First-principles data

Pt2InSe3 (space group P-3m1) by r²SCAN => volume 21.7 Å^3/atom
zirconium tin telluride (ZrSnTe4) (space group Cmc21, No. 36) by r²SCAN => absolute CBM offset between spin channels 0.00 eV, energy separation to the next conduction band at the CBM 0.00 eV, minimum energy spacing between the highest and second-highest valence bands near the band edge 0.30 eV, lowest hole effective mass in any crystal direction 0.22 m₀, hole effective mass in the heaviest direction 0.88 m₀, abs(Ev↑ − Ev↓) 0.00 eV
Zr3N (space group R-3c) by r²SCAN => surface energy γ of the lowest-energy face in its most stable termination 1.74 J m⁻², work function of the most stable termination of the lowest-energy surface 3.68 eV
SrBe(PO4)F (space group Cc, No. 9) by r2SCAN+rVV10 => magnetic moment per atom 0.00 μB per atom
SrAs2O6 (space group P-31m, No. 162) by r²SCAN => crystal density 4.93 g cm⁻³, formation energy with respect to competing phases -93 meV/atom, cohesive energy per atom 4.66 eV atom⁻¹
copper magnesium indium telluride (CuMgInTe3) (space group I-42d, No. 122) by the study of doping limits (r2SCAN+rVV10, against HSE06's band edges) => EF − EV at the p-type doping limit 0.34 eV, n-type doping limit below the conduction band minimum 0.469 eV
strontium gold germanide (SrAu2Ge2) (space group I4/mmm, No. 139) by r2SCAN+rVV10 => volume 21.1 Å^3/atom [experiment: volume = 21.05 Å³/atom (diffraction)]
BiMgS2Br (space group C2/m, No. 12) by evGW0 => calculated band gap Eg 3.62 eV
Nb2NiSi2 (space group C2/m), (31-1) surface by the study of adsorption in HSE06+D4 (starting from r2SCAN's structures) => E_ads(O) from HSE06+D4 -2.762 eV
Ca7Mg4NiO12 (space group P3m1) by PBE0 => formation energy from the elements -2.73 eV atom⁻¹
lead tin sulfide (Pb4SnS5) (space group I4/mmm, No. 139) by r2SCAN+rVV10 => magnetic moment per atom 0.00 μB per atom
DyCu5Ga7 intermetallic (space group Imm2, No. 44) by r²SCAN => formation energy from the elements -0.27 eV atom⁻¹
Co2SbO6 (space group P-31m, No. 162), (2-1-12) surface plane by r2SCAN+rVV10 => E_vac − EF 6.03 eV
barium lead telluride (BaPb3Te4) (space group Cmmm, No. 65), neutral V(Pb) defect, μ_Pb at the Pb-rich limit by r2SCAN+rVV10 => formation energy 2.32 eV
FeCo4Al3 (space group P4/mmm), (110) surface by r²SCAN => E_vac − EF 4.88 eV
erbium copper sulfide (Er4CuS3) (space group Pm-3m, No. 221) by r²SCAN => incompressibility 94 GPa